Co₂GdKO₆ (No. 123)
functional: MACE-MPA-0 (machine-learned potential)
volume: 11.1 Å³/atom

Mg2CdZnO4 (I4/mmm)
functional: MACE-MPA-0 (machine-learned potential)
volume: 10.9 Å³/atom

CrB-type NiB
functional: PET-MAD-S 1.6 (machine-learned potential)
volume: 7.9 Å³/atom
experimental value: volume = 8.02 Å³/atom (diffraction)

PbSi₅C₃Ge₃ (No. 6)
functional: DFT-PBEsol
volume: 16.3 Å³/atom

Sc4Se3Te3 (C2)
functional: optB86b-vdW
volume: 25.8 Å³/atom

K₂S₂O₄ClF (No. 6), -1% uniaxial strain along [100]
functional: DFT (LDA)
remark: doubtful: it relaxed to a cell whose proportions differ from the given one's by over 8%
volume: 16.7 Å³/atom

Mo₆WC₇ (No. 8), -1% biaxial strain in the (100) plane
functional: DFT-PBE
volume: 10.3 Å³/atom

ZrHfO₄ (No. 50)
functional: SevenNet-0 (machine-learned potential)
volume: 11.5 Å³/atom

CdCaGeSe₃ (No. 174)
functional: PET-OMat-S (machine-learned potential)
volume: 27.6 Å³/atom

SnRbCsF₆ (No. 156), +2% biaxial strain in the (10-10) plane
functional: DFT (LDA)
volume: 16.2 Å³/atom

delta2-MoN
functional: DFT-PBEsol
volume: 9.8 Å³/atom
experimental value: MoN (P63mc): volume = 10.01 Å³/atom (diffraction)

half-Heusler YNiBi (F-43m), +3% biaxial strain in the (001) plane
functional: DFT-PBEsol
volume: 22.8 Å³/atom

ZnO (No. 36)
functional: DFT-PBE
volume: 12.4 Å³/atom
experimental value: ZnO (P63mc): volume = 11.90 Å³/atom (298 K, diffraction)

KLaTi2O6 (Amm2)
functional: DFT-PBE
volume: 12.3 Å³/atom

Hg6SeTe5 (Cmmm)
functional: PET-MAD-S 1.6 (machine-learned potential)
volume: 27.7 Å³/atom

TiHfSr₂O₆ (No. 123), at 12 GPa
functional: PET-MAD-S 1.6+D3(BJ) (machine-learned potential)
volume: 12.1 Å³/atom

Cd₂RuSc (No. 225)
functional: DFT-r2SCAN
volume: 18.2 Å³/atom

SrBa₃O₄ (No. 221)
functional: optB88-vdW
volume: 20.5 Å³/atom

As₂FeAlSe₆ (No. 160)
functional: DFT-PBEsol
volume: 24.8 Å³/atom

Ga₄TeSeS₂ (No. 156)
functional: PBE+D3(BJ)
volume: 24.3 Å³/atom

LaY3O6 (Pm)
functional: DFT-PBE
volume: 14.5 Å³/atom

MoTaC₂ (No. 123)
functional: PW91
volume: 10.8 Å³/atom

TiNbN2 (P4/mmm), -0.5% uniaxial strain along [110]
functional: PET-MAD-S 1.6 (machine-learned potential)
volume: 10.2 Å³/atom

TiMg₄SiO₈ (No. 156)
functional: PET-OMat-S (machine-learned potential)
volume: 11.2 Å³/atom